tetragonal IrPt(100) (No. 129), t_film = 5.5 Å
functional: vdW-DF
DOS within ~0.2 eV of EF: 1.112 states/eV per atom

CaLaPd5P2 (P4/mmm), Y substituting for La, 1 in 4
functional: r2SCAN-L
DOS within ~0.4 eV of EF: 0.250 states/eV per atom

orthorhombic Pb2SeTe(100) (No. 31), t_film = 6.8 Å
functional: HISS
theoretical band-gap energy: 1.0 eV
experiment: bulk PbSe0.5Te0.5 (alloy, Fm-3m): band gap 0.3 eV (300 K, optical gap)

triclinic CaAu10Ag2 (No. 2), Li_Ag, 1-in-4 replacement
functional: HISS
remark: doubtful
DOS within ~0.4 eV of EF: 0.211 states/eV per atom

hexagonal Y3InO (No. 194), V_In×, 30 atoms per supercell
functional: r2SCAN
DOS within ~0.4 eV of EF: 0.945 states/eV per atom

tetragonal Rh3NiGa2(110) (No. 123), t_film = 8.4 Å
functional: r2SCAN
specific surface energy: 1.7 J/m^2

tetragonal Pd3Cu2 (No. 123)
functional: PBEsol
incompressibility: 189 GPa

rhombohedral TiSn3S8 (No. 166), Ti_i×, 24 atoms per supercell, pure elements as reference
functional: optB88-vdW
remark: doubtful: it includes the strain energy of another functional's geometry
formation enthalpy: -3.6 eV

PtAg3Zn4, (110) thin film, roughly 8 angstroms thick
functional: GAM
DOS within ~0.2 eV of EF: 0.354 states/eV per atom

orthorhombic ZrTaMo14 (No. 65)
functional: PBEsol
DOS within ~0.4 eV of EF: 0.562 states/eV per atom

monoclinic Ba6Ga2O (No. 14)
functional: PBEsol
DOS within ~0.4 eV of EF: 0.911 states/eV per atom

tetragonal BaIrGa6 (No. 123), La_Ba, 1-in-4 replacement
functional: PBEsol
ΔE_sub: -0.7 eV

cubic TiMo2Al(110) (No. 216), t_film = 4.4 Å
functional: vdW-DF-cx
remark: doubtful: it includes the strain energy of another functional's geometry
specific surface energy: 2.5 J/m^2

monoclinic BaSrTiSe4 (No. 11)
functional: ωB97X
theoretical largest energy gap near the Fermi level: 7.736 eV
theoretical highest occupied to lowest unoccupied eigenvalue gap: 7.736 eV

cubic TaW2Mo(110) (No. 225), t_film = 9.0 Å
functional: r2SCAN+SOC
remark: doubtful
DOS within ~0.2 eV of EF: 0.641 states/eV per atom

monoclinic SnPO3F (No. 14), freestanding sheet, 1-layer-thick film
functional: r2SCAN+rVV10
enthalpy of formation: -2.2 eV per atom

tetragonal PtCu2(001) (No. 141), t_film = 22.3 Å
functional: HSE12s
remark: doubtful: it includes the strain energy of another functional's geometry
specific surface energy: 1.6 J/m^2

MgRh2, (10-10) thin film, ca. 13 Å thick, outermost magnesium exchanged for cadmium
functional: PBEsol
theoretical band-gap energy: 0.0 eV

tetragonal Mg2Pt9Ni (No. 123), Pt_Mg×, 48 atoms per supercell
functional: r2SCAN
average outward breathing displacement of the defect's nearest neighbours: 0.006 Å
maximum displacement of a host atom from its unrelaxed position: 0.029 Å

YZrZn2, (110) film, about 7 Å thick (on the ordered crystal's own axes)
functional: HSE06
DOS within ~0.2 eV of EF: 0.849 states/eV per atom

trigonal Fr2BiF6(10-11) (No. 164), t_film = 7.6 Å
functional: r2SCAN+SOC
remark: doubtful: it includes the strain energy of another functional's geometry
specific surface energy: 0.2 J/m^2

hexagonal Y3PtIn3Sn2 (No. 189)
functional: r2SCAN
atomic volume: 24 Å³/atom

Hg4ZnCd5S6Te4 (Cm)
functional: HSE06
remark: doubtful: it includes the strain energy of another functional's geometry
ΔE_mix vs. R3m Hg2Cd3S3Te2 and R3m Hg2Zn3S3Te2: -9.847 meV per atom

monoclinic FeF2(100) (No. 12), t_film = 7.7 Å
functional: PBEsol
remark: not the ground state
theoretical band-gap energy: 0.0 eV

CsRbAg2ZrTe4 (P2), Bi substituting for Te (site 1 of 2), 1 in 16
functional: r2SCAN+rVV10
net magnetic moment of the simulation cell (spin only): 1 μB
maximum spin magnetic moment on a single atom: 0.318 μB

CuGeP2 (I-42d), (110) surface, 7.5 Å film
functional: optB88-vdW
DOS within ~0.2 eV of EF: 0.356 states/eV per atom

Ti6Ni7 (R-3m)
functional: PBEsol
atomic volume: 13 Å³/atom

IrPdSi2 (P21/m), (010) surface, 8.8 Å film
functional: mBEEF
DOS within ~0.2 eV of EF: 0.452 states/eV per atom

rhombohedral La2Rh3Al (No. 166), Al_Rh×, 24 atoms per supercell
functional: PBEsol
DOS within ~0.4 eV of EF: 0.535 states/eV per atom

Ba2GeAs2 (P21/c), Sb substituting for Ge, 1 in 8
functional: N12
remark: doubtful: it includes the strain energy of another functional's geometry
ΔE_sub: 0.5 eV

monoclinic Mn3Co2Pt2Ni5 (No. 6), V_Mn× (next to 2 Co, 9 Ni and 1 Pt), 24 atoms per supercell, pure elements as reference
functional: optPBE-vdW
remark: doubtful: it includes the strain energy of another functional's geometry
formation enthalpy: 2.1 eV

monoclinic Lu2Si2O7 (No. 11), N_O (site 5 of 5), 1-in-28 replacement
functional: HSE06
a: 5.039 Å
lattice parameter b: 7.955 Å
unit-cell parameter c: 7.302 Å
average nearest-neighbor distance at the doped site: 1.699 Å
atomic volume change ΔΩ/Ω0: 0.744 %